GFN1-xTB (tight binding) predicts that alpha-Sn (-0.5% (110) biaxial strain) (remark: without LO-TO splitting) has a highest optical phonon frequency at Γ of 217 cm⁻¹. As measured, Sn (alpha-Sn, diamond structure, Fd-3m) has a highest zone-centre phonon of 197 cm⁻¹ (film, Raman spectroscopy). DFT-PBEsol predicts that Cd6Se2TeS3 (space group P1) has a directional harmonic mean hole mass ⟨1/m_h*⟩⁻¹ of 0.207 m_0, an arithmetic mean of the Voigt and Reuss shear moduli of 16.14 GPa, a VRH-averaged elastic modulus E of 44.01 GPa, a ν (Hill average) of 0.364 and a longitudinal wave velocity of the polycrystalline aggregate of 3.749 km s⁻¹. DFT-PBEsol gives Cu3Rh2Pt (space group P3m1) a bulk elastic modulus of 225 GPa. DFT-HSE06 predicts that TaTi2Ru3 (space group P4/mmm) has a wavenumber of the lowest-lying optical phonon at the Brillouin zone centre (negative if imaginary) of 101.7 cm⁻¹.